DFT results

When body-centered cubic elemental rubidium (at 6 GPa) is calculated with PBE+SOC, the density of states within about 0.2 eV of the Fermi level is 0.932 states/eV per atom and the mean Fermi velocity is 5.507 10⁵ m/s.
When C15 HfW₂ (Fd3̄m, cubic) (uniaxially strained by +0.5% along [111]) is calculated with PBE, the density of states within about 0.2 eV of the Fermi level is 0.436 states/eV per atom, the energy relative to the unstrained cell is 0.376 meV/atom and the uniaxial stress, positive in tension is 1.342 GPa.
We ran r2SCAN on Ca2N (R-3m) and found that its density of states within about 0.2 eV of the Fermi level is 0.266 states/eV per atom, its mean Fermi velocity is 5.147 10⁵ m/s, its Drude plasma energy (mean over directions) is 2.831 eV, its Drude plasma energy (in the basal plane) is 3.405 eV, its Drude plasma energy (along c) is 0.927 eV and its resistivity times mean free path, ρλ (mean over directions) is 31.70 10⁻¹⁶ Ω m². In experiments on it, the plasma energy is 2.78 eV (Drude-Lorentz fit to reflectivity).
We ran optB88-vdW on body-centered cubic vanadium metal ((110) biaxial strain, ε_∥ = +1.5%, ε_⊥ = 0) and found that its density of states within about 0.2 eV of the Fermi level is 1.882 states/eV per atom, its mean Fermi velocity is 3.785 10⁵ m/s, its energy relative to the unstrained cell is 7.106 meV/atom and its mean in-plane stress, positive in tension is 5.377 GPa.
We ran PBEsol on hexagonal LaRu₂ (P6/mmm, hexagonal) and found that its density of states within about 0.2 eV of the Fermi level is 1.132 states/eV per atom, its mean Fermi velocity is 3.306 10⁵ m/s, its Drude plasma energy (mean over directions) is 4.404 eV, its Drude plasma energy (in the basal plane) is 4.946 eV, its Drude plasma energy (along c) is 3.043 eV and its resistivity times mean free path, ρλ (mean over directions) is 10.85 10⁻¹⁶ Ω m².
We ran MS2 on CsCl-type ruthenium monoaluminide and found that its density of states within about 0.2 eV of the Fermi level is 0.771 states/eV per atom and its mean Fermi velocity is 5.641 10⁵ m/s.
We ran LDA on cubic TiNbMoAl (F4̄3m, cubic) (remark: doubtful) and found that its density of states within about 0.2 eV of the Fermi level is 0.384 states/eV per atom.
We ran LDA on AuCd-type MoIr and found that its density of states within about 0.2 eV of the Fermi level is 0.660 states/eV per atom and its mean Fermi velocity is 5.842 10⁵ m/s.
We ran PBEsol on Heusler TiCu₂Al (at 8 GPa) and found that its density of states within about 0.2 eV of the Fermi level is 0.412 states/eV per atom, its mean Fermi velocity is 5.022 10⁵ m/s, its shear modulus (Hill average) is 74.12 GPa, its Young's modulus (Hill average) is 195.8 GPa, its elastic constant C11 is 226.0 GPa and its elastic constant C12 is 160.5 GPa.
We ran PBEsol+SOC on tetragonal TiGa₃ (P4/mmm, tetragonal) (cell parameters taken from TiAl₃) and found that its density of states within about 0.2 eV of the Fermi level is 0.648 states/eV per atom and its mean Fermi velocity is 4.590 10⁵ m/s.
When hexagonal TiMoN₂ (P6̄m2, hexagonal) (cell parameters taken from HfMoN₂) is calculated with PBE, the density of states within about 0.2 eV of the Fermi level is 0.704 states/eV per atom and the mean Fermi velocity is 2.264 10⁵ m/s.
When TaRuN (P4/nmm) is calculated with LDA, the density of states within about 0.2 eV of the Fermi level is 0.705 states/eV per atom.